1. ε-W2C, +2.4% biaxial strain in the (10-10) plane: PET-OMat-S (machine-learned potential) total energy per atom referenced to zero strain 22.73 meV per atom, direction-averaged in-plane stress σ_ip (positive for tension) 11.29 GPa
2. tetragonal TiHfSr2O6 (I4/m), -0.5% biaxial strain in the (001) plane: SevenNet-l3i5+D3(BJ) (machine-learned potential) total energy per atom referenced to zero strain 0.608 meV per atom, direction-averaged in-plane stress σ_ip (positive for tension) -1.506 GPa
3. tetragonal Ta2CaSrO6 (I-42m), +3% biaxial strain in the (110) plane: MACE-MPA-0 (machine-learned potential) total energy per atom referenced to zero strain 26.21 meV per atom, direction-averaged in-plane stress σ_ip (positive for tension) 10.14 GPa
4. trigonal Sn2Si3C4Ge (P3m1), -2.25% biaxial strain in the (0001) plane: rev-vdW-DF2 V/N 14 Å³ per atom
5. tetragonal Hg2TeS (P4/mmm), at 1 GPa: WC V/N 24 Å³ per atom
6. cubic MgRbF3 (Pm-3m), on the lattice of CsMgF3: DFT-PBE lowest q = 0 optical phonon frequency ν_opt (minus sign if imaginary) 111.7 cm-1, average high-frequency dielectric constant 2.137, long-wavelength refractive index n_∞ averaged over polarisation directions 1.462, birefringence (n_e − n_o) 0.000
7. monoclinic In2Cu2SSe3 (C2): DFT (LDA) E_f -0.5 eV/atom
8. rhombohedral Re2PbO6 (R-3m), +2.4% uniaxial strain along [0001], other dimensions held: PET-MAD-S 1.6 (machine-learned potential) total energy per atom referenced to zero strain 8.533 meV per atom, uniaxial normal stress (compression negative) 8.878 GPa
9. rhombohedral Ta2NbTi2C5 (R3m), -2.25% uniaxial strain along [0001]: DFT-PBEsol D(E) averaged from about 0.2 eV below to about 0.2 eV above E_F 0.321 states/eV per atom, total energy per atom referenced to zero strain 7.922 meV per atom, uniaxial normal stress (compression negative) -10.56 GPa
10. trigonal Sn5Si3 (P3m1): GFN1-xTB (tight binding) V/N 29 Å³ per atom
11. cubic MoCsF3 (Pm-3m): DFT-PBEsol E_f -1.8 eV/atom
12. wurtzite ZnS (P6_3mc): DFT-r2SCAN V/N 20 Å³ per atom [experiment: volume 19.81 Å³/atom (diffraction)]